DFT results

We ran SevenNet-l3i5 (machine-learned potential) on La₄Ga₄SeS in C2/m and found that its minimum optical phonon frequency ω_min at the Γ point (imaginary modes negative) is 55.28 cm^-1.
When Mg₂CdO₃ in P3̄m1 is calculated with DFT-PBEsol, the atomic volume is 11 Å³ per atom.
When ordered Al₀.₅In₀.₅O in I4mm is calculated with DFT (LDA), the ω_max(Γ) of the simulation cell is 706.5 cm^-1 and the energy relative to the composition-weighted average of InO and AlO in their I4/mmm forms is -41.70 meV per atom.
When K₂CdBr₂Cl₂ in C2/m ((001) plane strained biaxially by -0.75%) is calculated with DFT-PBEsol (remark: without LO-TO splitting), the top zone-centre optical mode is 229 cm^-1.
We ran MACE-MPA-0 (machine-learned potential) on KCuS in Cmcm and found that its formation energy per atom is -0.7 eV atom⁻¹.
When Sr₂MnO₂Cl₂ in I4/mmm (uniaxial [001] strain of +0.8%) is calculated with DFT (LDA), the magnetic moment per atom is 0.6 μ_B/atom.
We ran DFT-r2SCAN on YCrF6 in Fm-3m (on the lattice of YTiF6) (remark: without LO-TO splitting) and found that its top zone-centre optical mode is 601 cm^-1.
When ceria (cerium(IV) oxide) in Fm3̄m (uniaxial [001] strain of +0.75%) is calculated with PET-OMat-S+D3(BJ) (machine-learned potential), the mean κ_lat (T = 300 K) is 13.84 W/m-K, the κL (⊥ c, 300 K) is 13.27 W/m-K, the c-axis lattice thermal conductivity at 300 K is 14.96 W/m-K and the lattice thermal conductivity (κxx + κyy + κzz)/3 at 300 K with one isotope per element is 13.86 W/m-K. In the lab, unstrained CeO2 (Fm-3m) shows a thermal conductivity of 14.1 W/(m K) (polycrystal, 95% dense, 295 K) and a thermal conductivity of 10.8 W/(m K) (300 K). In the lab, unstrained CeO2 (cubic, Fm-3m) shows a thermal conductivity of 12.1 W/(m K).
When CoRh4Al5 in P4/m is calculated with DFT-PBEsol, the calculated E_gap is 0.0 eV.
When tungsten telluride in R3m ((0001) plane strained biaxially by -1.5%) is calculated with DFT (LDA), the atomic volume is 24 Å³ per atom.
When Mg3HgS4 in Cmmm is calculated with PBEsol+D3(BJ) (remark: doubtful), the directionally averaged hole effective mass (harmonic mean) is 0.460 m_0.
When SbScF₆ in R3̄ is calculated with DFT-PBEsol, the minimum optical phonon frequency ω_min at the Γ point (imaginary modes negative) is 38.01 cm^-1, the direction-averaged optical dielectric constant is 2.617, the n_avg (long-wavelength limit, mean over directions) is 1.618 and the extraordinary minus ordinary refractive index is 0.004.